Simulation summary

Cd2 Mg1 O4 Zn1 [#74] by Boltzmann equation in r2SCAN => share of the lattice thermal conductivity that is tunnelling between modes at 300 K by the Boltzmann equation in r2SCAN 13.46 %, ratio of the best direction's lattice thermal conductivity to the worst's at 300 K by the Boltzmann equation in r2SCAN 1.13, lattice thermal conductivity in its worst direction at 300 K by the Boltzmann equation in r2SCAN 4.70 W/(m K), mean width of the phonons, as a share of their frequency, at 300 K by the Boltzmann equation in r2SCAN 4.95 %, mean lattice thermal conductivity in r2SCAN at 300 K 4.98 W/(m K)
Cu1 In1 S1 Se1 [#24] by Boltzmann equation in r2SCAN => share of the lattice thermal conductivity that is tunnelling between modes at 300 K by the Boltzmann equation in r2SCAN 1.70 %, ratio of the best direction's lattice thermal conductivity to the worst's at 300 K by the Boltzmann equation in r2SCAN 1.05, lattice thermal conductivity in its worst direction at 300 K by the Boltzmann equation in r2SCAN 6.08 W/(m K), mean width of the phonons, as a share of their frequency, at 300 K by the Boltzmann equation in r2SCAN 2.84 %, mean lattice thermal conductivity at 300 K by the Boltzmann equation in r2SCAN 6.26 W/(m K)
Mg2CdZn2Se5 [Imm2] by Boltzmann equation in r2SCAN+rVV10 => share of the lattice thermal conductivity that is tunnelling between modes at 300 K by the Boltzmann equation in r2SCAN 2.17 %, ratio of the best direction's lattice thermal conductivity to the worst's at 300 K by the Boltzmann equation in r2SCAN 1.63, lattice thermal conductivity in its worst direction at 300 K by the Boltzmann equation in r2SCAN 4.89 W/(m K), mean width of the phonons, as a share of their frequency, in r2SCAN with dispersion forces at 300 K 1.1 %, mean lattice thermal conductivity at 300 K by the Boltzmann equation in r2SCAN 6.47 W/(m K)
alpha-SrTa2O6 by Boltzmann equation in r2SCAN => share of the lattice thermal conductivity that is tunnelling between modes at 300 K by the Boltzmann equation in r2SCAN 10.85 %, mean width of the phonons, as a share of their frequency, in r2SCAN at 300 K 2.0 %
Te1 Zn1 [#216] by Boltzmann equation in r2SCAN => share of the lattice thermal conductivity that is tunnelling between modes at 300 K by the Boltzmann equation in r2SCAN 1.00 %, ratio of the best direction's lattice thermal conductivity to the worst's at 300 K by the Boltzmann equation in r2SCAN 1.00, lattice thermal conductivity in its worst direction at 300 K by the Boltzmann equation in r2SCAN 19.07 W/(m K), mean width of the phonons, as a share of their frequency, at 300 K by the Boltzmann equation in r2SCAN 1.00 %, mean lattice thermal conductivity in r2SCAN at 300 K 19.07 W/(m K); vs experiment: thermal conductivity 18 W/(m K) (300 K)
Al2 Cu2 S1 Te3 [#5] by Boltzmann equation in r2SCAN => share of the lattice thermal conductivity that is tunnelling between modes at 300 K by the Boltzmann equation in r2SCAN 0.87 %, ratio of the best direction's lattice thermal conductivity to the worst's at 300 K by the Boltzmann equation in r2SCAN 1.22, lattice thermal conductivity in its worst direction at 300 K by the Boltzmann equation in r2SCAN 6.26 W/(m K), mean width of the phonons, as a share of their frequency, at 300 K by the Boltzmann equation in r2SCAN 1.81 %, mean lattice thermal conductivity in r2SCAN at 300 K 6.95 W/(m K)
Cu2 S2 Se2 Si1 Zn1 [#5] by Boltzmann equation in r2SCAN => share of the lattice thermal conductivity that is tunnelling between modes at 300 K by the Boltzmann equation in r2SCAN 1.71 %, ratio of the best direction's lattice thermal conductivity to the worst's at 300 K by the Boltzmann equation in r2SCAN 1.06, lattice thermal conductivity in its worst direction at 300 K by the Boltzmann equation in r2SCAN 5.52 W/(m K), mean width of the phonons, as a share of their frequency, at 300 K by the Boltzmann equation in r2SCAN 2.42 %, mean lattice thermal conductivity at 300 K by the Boltzmann equation in r2SCAN 5.68 W/(m K)
Ca1 Ga1 Ge1 H1 [#156] by Boltzmann equation in r2SCAN+rVV10 => share of the lattice thermal conductivity that is tunnelling between modes at 300 K by the Boltzmann equation in r2SCAN 1.52 %, ratio of the best direction's lattice thermal conductivity to the worst's at 300 K by the Boltzmann equation in r2SCAN 1.60, lattice thermal conductivity in its worst direction at 300 K by the Boltzmann equation in r2SCAN 4.32 W/(m K), mean width of the phonons, as a share of their frequency, at 300 K by the Boltzmann equation in r2SCAN 1.28 %, mean lattice thermal conductivity at 300 K by the Boltzmann equation in r2SCAN 6.04 W/(m K), mean lattice thermal conductivity in r2SCAN with dispersion forces at 300 K in grains of 20 nm 2.88 W/(m K)
Mn2In2O7 [Fd-3m] by Boltzmann equation in r2SCAN => share of the lattice thermal conductivity that is tunnelling between modes at 300 K by the Boltzmann equation in r2SCAN 27.26 %, mean width of the phonons, as a share of their frequency, at 300 K by the Boltzmann equation in r2SCAN 4.79 %
Nb2 O4 Sr1 [#57] by Boltzmann equation in r2SCAN => share of the lattice thermal conductivity that is tunnelling between modes at 300 K by the Boltzmann equation in r2SCAN 1.49 %, ratio of the best direction's lattice thermal conductivity to the worst's at 300 K by the Boltzmann equation in r2SCAN 3.30, lattice thermal conductivity in its worst direction at 300 K by the Boltzmann equation in r2SCAN 8.79 W/(m K), mean width of the phonons, as a share of their frequency, at 300 K by the Boltzmann equation in r2SCAN 0.48 %, mean lattice thermal conductivity in r2SCAN at 300 K 21.04 W/(m K)
orthorhombic La2TiO5 by Boltzmann equation in r2SCAN => share of the lattice thermal conductivity that is tunnelling between modes at 300 K by the Boltzmann equation in r2SCAN 20.32 %, ratio of the best direction's lattice thermal conductivity to the worst's at 300 K by the Boltzmann equation in r2SCAN 2.28, lattice thermal conductivity in its worst direction at 300 K by the Boltzmann equation in r2SCAN 1.91 W/(m K), mean width of the phonons, as a share of their frequency, in r2SCAN at 300 K 4.5 %, mean lattice thermal conductivity at 300 K by the Boltzmann equation in r2SCAN 2.78 W/(m K)
Se3 Sr1 Zr1 [#62] by Boltzmann equation in r2SCAN => share of the lattice thermal conductivity that is tunnelling between modes at 300 K by the Boltzmann equation in r2SCAN 15.58 %, ratio of the best direction's lattice thermal conductivity to the worst's at 300 K by the Boltzmann equation in r2SCAN 2.97, lattice thermal conductivity in r2SCAN at 300 K in the worst direction 0.84 W/(m K), mean width of the phonons, as a share of their frequency, at 300 K by the Boltzmann equation in r2SCAN 2.64 %, mean lattice thermal conductivity at 300 K by the Boltzmann equation in r2SCAN 1.43 W/(m K)